We ran PBE+SOC on a (100) film of nickel monogermanide (about 8 Å thick, with aluminum in place of the outermost germanium) and found that its work function is 4.0 eV.

When intermetallic MnGaSn(1 0 0) (#129) (film thickness 6.1 Å) is calculated with LDA, the work function is 4.8 eV.

When the (010) surface of TaNbSe3 (P21/m) (6.9 Å film) is calculated with RPBE, the work function is 4.7 eV.

When C14 Os2Y(10-10) (film thickness 9.1 Å) is calculated with GGA-PBEsol, the work function is 3.2 eV.

We ran GGA-PBEsol on C54-titanium disilicide(0 0 1) (film thickness 10.6 Å) and found that its work function is 3.8 eV. Experimentally, TiSi2 (Fddd) has a work function of 4.53 eV (photoemission in ultrahigh vacuum).

We ran GGA-PBEsol on the (10-10) facet of Ta2WN3 (tantalum tungsten nitride) (#189) (film thickness 4.5 Å) and found that its work function is 4.5 eV.

We ran r2SCAN+rVV10 on FeSi-type GeRu(0 0 1) (film thickness 4.8 Å) and found that its work function is 4.8 eV.

When the (11-20) surface of HfMoCN (P3m1) (4.5 Å film) is calculated with GGA-PBE, the work function is 3.8 eV.

We ran GGA-PBE on intermetallic NiAu(10-10) (#166) (film thickness 4.9 Å) and found that its work function is 5.2 eV.

We ran GGA-PBE on the (0 1 0) facet of Hf5NbC6 (hafnium niobium carbide) (#12) (film thickness 14.7 Å) and found that its work function is 3.4 eV.

When L12 AgPt3(1 1 1) (film thickness 4.5 Å) is calculated with GGA-PBEsol, the work function is 5.4 eV.

We ran optB88-vdW on a sheet of BiScSe2Te (#160) (3 layers thick) (remark: doubtful) and found that its work function is 6.0 eV.

When intermetallic NiCu(1 1 0) (#12) (film thickness 9.6 Å) is calculated with GGA-PBE, the work function is 4.4 eV.

We ran PBEsol+D3 on indium(II) sulfide(0 1 0) (#58) (film thickness 5.3 Å) and found that its work function is 4.7 eV.

When a sheet of TiSnS2Se2 (Cm) (1 layer) is calculated with r2SCAN+rVV10 (remark: doubtful), the work function is 6.0 eV.

When the (10-10) surface of L11 PtCu (R-3m) (3.9 Å film) is calculated with LDA, the work function is 5.6 eV.